PBE predicts that Si substituting for Al in Ga3AlAs4 (Amm2) (1 in 4) has a calculated widest DOS gap near the Fermi level E_F of 0.351 eV and a calculated E_gap (HOMO-LUMO) of 0.000 eV. As measured, Ga0.75Al0.25As (alloy, F-43m) has a band gap of 1.81 eV (film, 300 K, direct, reflectivity).

PBE+D3 gives Cd substituting for In in InGa3Se3S (P3m1) (1 in 4) a calculated widest DOS gap near the Fermi level E_F of 0.532 eV and a calculated E_gap (HOMO-LUMO) of 0.000 eV.

PBE+D3(BJ) gives a neutral I vacancy (site 1 of 4) in PbI2 (P63mc) (36-atom cell) a calculated widest DOS gap near the Fermi level E_F of 1.148 eV and a calculated E_gap (HOMO-LUMO) of 0.054 eV. Experimentally, undoped PbI2 (4-layer polytype, P63mc) has a band gap of 2.54 eV (1.5 K).

HSE06+D4 predicts that a neutral N vacancy (site 3 of 4) in trigonal ordered In₀.₂₅Al₀.₇₅N (P3m1) (calculated in a cell of 32 atoms) has a calculated widest DOS gap near the Fermi level E_F of 2.146 eV, a calculated E_gap (HOMO-LUMO) of 0.000 eV, a net magnetic moment of the simulation cell (spin only) of 1 μ_B and a maximum local spin moment of 0.023 μ_B.

PBE0@PBE predicts that W4S7Te (P3m1) has a calculated widest DOS gap near the Fermi level E_F of 1.484 eV and a calculated E_gap (HOMO-LUMO) of 1.484 eV.

PBE0@PBE gives a neutral Te vacancy (site 2 of 4) in triclinic ordered InTe₀.₅Se₀.₅ (P1) (calculated in a cell of 32 atoms) a calculated widest DOS gap near the Fermi level E_F of 1.554 eV and a calculated E_gap (HOMO-LUMO) of 1.554 eV.

HSE06+D3(BJ) predicts that willemite-II Si₃N₄ has a calculated widest DOS gap near the Fermi level E_F of 5.469 eV and a calculated E_gap (HOMO-LUMO) of 5.469 eV. In experiments on Si3N4 (amorphous), the band gap is 5.0 eV (stoichiometric).

PBEsol gives trigonal ordered Sn₀.₅Si₀.₅C (P3m1) a calculated widest DOS gap near the Fermi level E_F of 0.915 eV and a calculated E_gap (HOMO-LUMO) of 0.915 eV.

HSE06@PBE predicts that rhombohedral MgZnSn₂O₆ (R3) has a calculated widest DOS gap near the Fermi level E_F of 3.780 eV and a calculated E_gap (HOMO-LUMO) of 3.780 eV.

HSE06@PBE predicts that trigonal Mg₂Zn₄S₃Te₃ (P3m1) has a calculated widest DOS gap near the Fermi level E_F of 1.492 eV and a calculated E_gap (HOMO-LUMO) of 1.492 eV.

PW91 gives monoclinic Be₂Al₃GaO₈ (Pm) a calculated widest DOS gap near the Fermi level E_F of 3.748 eV and a calculated E_gap (HOMO-LUMO) of 3.748 eV.

LDA predicts that a neutral Te vacancy (next to 6 Ge) in ScGe2SbTe5 (P3m1) (36-atom cell) (remark: doubtful: the k-points may have missed a band edge, or a crossing of bands) has a calculated widest DOS gap near the Fermi level E_F of 0.339 eV.